First-principles data

1. Mg3Zn2Se2Te3 [R3m], +3% biaxial strain in the (10-10) plane: GGA-PBEsol (remark: doubtful) mean high-frequency relative permittivity 6.680, mean long-wavelength refractive index 2.585
2. NaRhS2 [P-3m1, #164], +2% uniaxial strain along [11-20]: GGA-PBEsol (remark: doubtful) mean high-frequency relative permittivity 11.57, mean long-wavelength refractive index 3.401
3. indium oxide (In2O3) [C2/m, #12]: r2SCAN+D3(BJ) mean high-frequency relative permittivity 4.852, mean long-wavelength refractive index 2.203; vs experiment: In2O3 (Ia-3): electronic permittivity 4.5, refractive index 1.95 (at 1250 nm)
4. PbCd2S3 [Imm2]: N12 mean high-frequency relative permittivity 5.980, mean long-wavelength refractive index 2.445
5. Fr2ScInI6 [Fm-3m, #225]: r²SCAN mean high-frequency relative permittivity 4.406, mean long-wavelength refractive index 2.099, birefringence (n_e − n_o) 0.000
6. BaSrCd2F8 [Cm, #8]: GGA-PBEsol mean high-frequency relative permittivity 2.493, mean long-wavelength refractive index 1.579
7. Cd2SeS [Cmmm, #65]: GGA-PBEsol (remark: doubtful) mean high-frequency relative permittivity 6.597, mean long-wavelength refractive index 2.568; vs experiment: Cd2SeS (alloy, P63mc): refractive index 2.35 (film, transmission)
8. RbScGeBr3Cl3 [P1, #1]: LDA mean high-frequency relative permittivity 3.549, mean long-wavelength refractive index 1.884
9. Zn4As2IBr [I-4], -0.8% biaxial strain in the (100) plane: GGA-PBEsol (remark: doubtful) mean high-frequency relative permittivity 7.895, mean long-wavelength refractive index 2.810
10. TlRhF6 [R-3]: GGA-PBEsol (remark: doubtful) mean high-frequency relative permittivity 7.293, mean long-wavelength refractive index 2.700
11. Ca2PbWO6 [C2/m, #12]: GGA-PBEsol mean high-frequency relative permittivity 6.097, mean long-wavelength refractive index 2.469
12. MgCd4Te2S3 [Cm, #8]: r²SCAN (remark: doubtful) mean high-frequency relative permittivity 5.897, mean long-wavelength refractive index 2.428
13. AgAlSnTe4 [I-4]: r²SCAN (remark: doubtful) mean high-frequency relative permittivity 9.334, mean long-wavelength refractive index 3.055
14. BaSrBiTaO6 [R3, #146]: r2SCAN+D3(BJ)-ATM mean high-frequency relative permittivity 5.003, mean long-wavelength refractive index 2.237, birefringence (n_e − n_o) -0.043
15. AlGaTe5 [I-4, #82]: PBEsol+D3(BJ)-ATM (remark: doubtful) mean high-frequency relative permittivity 18.19, mean long-wavelength refractive index 4.264
16. CsCl2 [C2/m, #12]: HLE16 mean high-frequency relative permittivity 2.737, mean long-wavelength refractive index 1.655
17. SiWO5 [C2/c, #15]: GGA-PBEsol mean high-frequency relative permittivity 4.723, mean long-wavelength refractive index 2.173
18. MgZn5Te6 [P3m1], -0.8% biaxial strain in the (10-10) plane: GGA-PBEsol (remark: doubtful) mean high-frequency relative permittivity 8.352, mean long-wavelength refractive index 2.890
19. Ag2SrO2 [C2/c, #15]: GGA-PBEsol mean high-frequency relative permittivity 6.241, mean long-wavelength refractive index 2.498
20. Ag2Al2SSe3 [C2, #5]: GGA-PBEsol (remark: doubtful) mean high-frequency relative permittivity 7.073, mean long-wavelength refractive index 2.659
21. BaSr3SSe3 [Pmmm]: r²SCAN mean high-frequency relative permittivity 4.622, mean long-wavelength refractive index 2.150
22. KBaSF [P4/nmm, #129]: HLE16 mean high-frequency relative permittivity 3.009, mean long-wavelength refractive index 1.734, birefringence (n_e − n_o) -0.064
23. Pb2BO3Br [P321, #150]: r²SCAN mean high-frequency relative permittivity 3.996, mean long-wavelength refractive index 1.999, birefringence (n_e − n_o) -0.006
24. CaRhO6Br [P312, #149]: r²SCAN (remark: doubtful) mean high-frequency relative permittivity 8.377, mean long-wavelength refractive index 2.894